First-principles data

DFT (LDA) run on Y3GeN3O2 (space group Fmm2, orthorhombic) finished: calculated lowest direct band-gap energy E_dir = 2.331 eV
HSE06@PBE run on ordered Ge0.5Si0.5O2 (space group I-4, tetragonal), under uniaxial strain of -1% in the [001] direction finished: calculated lowest direct band-gap energy E_dir = 6.790 eV
vdW-DF-cx run on ordered Rb0.5K0.5AsF6 (space group P-1, triclinic), biaxially strained by +0.8% in the (001) plane finished: calculated lowest direct band-gap energy E_dir = 5.196 eV
HSE06@PBE run on ordered CdSn0.5Si0.25Ge0.25O3 (space group R-3, rhombohedral) finished: calculated lowest direct band-gap energy E_dir = 2.459 eV
r2SCAN+D3(BJ) run on cubic lanthanum aluminium oxide, under uniaxial strain of -1.5% in the [110] direction finished: calculated lowest direct band-gap energy E_dir = 3.986 eV [measured: unstrained LaAlO3 (R-3c): band gap 5.6 eV (single crystal, optical measurement)]
PBE0@PBE run on Li2SiO3 (space group Cmc21), -2.4% biaxial strain in the (001) plane finished: calculated lowest direct band-gap energy E_dir = 8.422 eV
HSE06@PBE run on AlNO4 (space group P3121) finished: calculated lowest direct band-gap energy E_dir = 7.620 eV
HSE06@PBE run on ordered YTa0.5Nb0.5O4 (space group C2, monoclinic), under uniaxial strain of +3% in the [010] direction finished: calculated lowest direct band-gap energy E_dir = 5.969 eV
revPBE+D3(BJ) run on c-boron monophosphide, biaxially strained by +2.4% in the (110) plane finished: calculated lowest direct band-gap energy E_dir = 2.970 eV [measured: BP (F-43m): smallest direct gap 4.25 eV (film, photo- and electroreflectance)]
r2SCANh run on Ca2TiSnO6 (space group P4/mmm, tetragonal) finished: calculated lowest direct band-gap energy E_dir = 3.784 eV
HSE06@PBE run on SnWO5 (space group Cc, monoclinic), under uniaxial strain of -1% in the [010] direction finished: calculated lowest direct band-gap energy E_dir = 3.493 eV
hybrid DFT (HSE06) run on CuGaSiO4 (space group Cc, monoclinic), biaxially strained by -0.5% in the (001) plane finished: calculated lowest direct band-gap energy E_dir = 2.265 eV